Simulation summary

When the neutral V_{N} defect (site 2 of 2) in Zr3Mo3N4 in R32 (40-atom cell) is calculated with hybrid DFT (HSE06), the near-Fermi-level density of states (DOS, window half-width ≈ 0.4 eV) is 0.372 states/eV per atom.

We ran PBE0 on Al substituting for Ga in delafossite CuGaO2 in R-3m (25% Al) and found that its calculated widest band gap in the vicinity of the Fermi level is 3.420 eV and its calculated HOMO-LUMO gap is 3.420 eV. When undoped CuGaO2 (R-3m) is measured, the band gap is 2.55 eV (powder, optical absorption).